formula  space group  case  theory  remark  result  expt.
SrRuO3  Imma, no. 74  -  DFT (LDA)  -  mean density of states in a window of roughly ±0.2 eV centred on EF 0.665 states/eV per atom; spin polarization P close to the Fermi level -7.30 %; maximum atom-resolved spin moment 0.995 Bohr magnetons  SrRuO3 (Pnma): ordered moment 1.4 μB (for Ru, neutron powder diffraction)
Fe  Fm-3m, no. 225  pressurized to 7.5 GPa  DFT-r2SCAN  doubtful  mean density of states in a window of roughly ±0.2 eV centred on EF 1.540 states/eV per atom; average Fermi velocity 3.893 10⁵ m/s; shear modulus (VRH average) 198.1 GPa; Young's modulus (Voigt–Reuss–Hill average) 499.9 GPa; elastic stiffness constant C11 499.2 GPa; elastic stiffness constant C12 274.1 GPa  Fe (Im-3m) at ambient pressure: shear modulus 82 GPa (polycrystal, electrolytic), Young's modulus 210 GPa (welded)